Al4As3P in P-43m
functional: PET-MAD-S 1.6+D3(BJ) (machine-learned potential)
speed of sound (longitudinal, polycrystalline): 6.124 km s⁻¹
polycrystalline shear wave velocity: 3.504 km s⁻¹
Debye characteristic temperature from elastic data: 413.8 K

orthorhombic Hg₂ZnTe₃ in Imm2
functional: Stillinger-Weber (force field)
atomic volume: 32 A^3/atom

orthorhombic TaTi₃Zn₂Si₂ in Fmm2
functional: AM05
formation energy: -0.4 eV atom⁻¹

tetragonal Li₄PbSe₂I₂ in P4/mmm, neutral lead on the iodine site (PbI) (4-fold site), 36-atom cell
functional: PBE
remark: doubtful
total spin moment per cell: 0.324 μ_B
maximum local spin moment: 0.033 μ_B

rhombohedral ordered PbSe₀.₂Te₀.₈ in R3̄m, (112̄0) surface, 9.0 Å film
functional: HSEsol
E_vac − E_VBM: 5.1 eV

rhombohedral ordered Ge₀.₂₅Si₀.₇₅ in R3, gallium on the germanium site (GaGe) (site 2 of 3), 1 in 6
functional: PBEsol
substitution energy E_sub: 0.5 eV

Sn2Ge2SSe3 in Pm
functional: HSE06
calculated smallest direct gap: 1.554 eV

4H-SiC
functional: PBE
atomic volume: 11 A^3/atom
experimental value: SiC (R3m): volume = 10.33 Å³/atom (diffraction)

monoclinic MgSbF₅ in P2₁/c, iron on the magnesium site (FeMg), 1 in 4
functional: PBE
total spin moment per cell: 4 μ_B
maximum local spin moment: 3.647 μ_B

willemite-II Si₃N₄
functional: PBEsol
mass density: 3.462 g/cc
⟨d_NN⟩: 1.748 Å
a: 6.457 Å
mean separation ⟨d⟩ between silicon and its 4 closest neighbors: 1.748 Å
experimental value: Si3N4 (phase not stated): density = 3.17 g/cm³ (ceramic, hot isostatically pressed, not stated)

tetragonal SiGe₅ in I4̄m2, (100) surface, 6.0 Å film, hydrogen-capped
functional: r²SCAN
film thickness t between the outermost non-hydrogen atom centers: 3.938 Å
d_min (non-H atoms only): 2.384 Å

tetragonal Cu₂ScN₂I in I4̄m2, (100) surface, 4.0 Å film
functional: PBE
remark: doubtful
N(E) within ~0.2 eV of E_F: 0.257 states/eV per atom